First-principles data

* (110) tetragonal Co1 Pt4 Zn1 surface [#123], 3.9 Å film: r2SCAN mean density of states in a window of roughly ±0.2 eV centred on E$_F$ 0.807 states/eV per atom, spin polarisation near the Fermi level -29.02 %, highest spin moment of any atom 2.280 μ_B
* SrRu2O6 [P-31m]: r2SCAN unit-cell edge length a 5.258 Å, lattice constant c 5.107 Å [experimental value: a = 5.201, c = 5.23 Å (293 K, X-ray powder diffraction)]
* Mg2NiSi [P63/mmc], (11-20) surface, 6.1 Å film: HISS (remark: doubtful: it includes the strain energy of another functional's geometry) surface energy 1.2 J m-2
* monoclinic Ca1 I4 Li2 [#12]: HISS+SOC theoretical minimum direct band gap 5.219 eV
* In2Ga2STe3 [R3m], neutral Ga-on-Te antisite (next to 6 Ga), 32-atom cell, from the pure elements: HSE06 (remark: doubtful: it includes the strain energy of another functional's geometry) E$_f$ 1.1 eV
* Pd8AuIn2 [Immm], (001) surface, 12.0 Å film: PBEsol workfunction 4.8 eV
* tetragonal ordered Sr$_{0.25}$Ca$_{0.75}$Au [#123], neutral V$_{\mathrm{Ca}}$ (site 1 of 3), 32-atom cell: r2SCAN mean density of states in a window of roughly ±0.4 eV centred on E$_F$ 0.595 states/eV per atom
* hexagonal As2 Fe1 Hf6 [#189]: r2SCAN polycrystalline Poisson's ratio ν (Hill average) 0.260, speed of sound (longitudinal, polycrystalline) 4.491 km/s, polycrystalline shear wave velocity 2.558 km/s, Θ$_D$ (elastic) 319.3 K
* (101) tetragonal F1 P1 Ru1 Sr1 surface [#129], 14.5 Å film: LDA (remark: doubtful: it includes the strain energy of another functional's geometry) surface energy 1.4 J m-2
* FeCuO [P4/nmm], sheet, 2 layers: MVS (remark: not the ground state) net magnetization 1.3 μB per atom
* tetragonal ordered Sr$_{0.5}$Ca$_{2.5}$Mg$_2$ [#123]: SevenNet-l3i5 (machine-learned potential) E$_{form}$ -0.1 eV/atom
* BaRh2In [P63/mmc]: PBEsol E$_{form}$ -0.3 eV/atom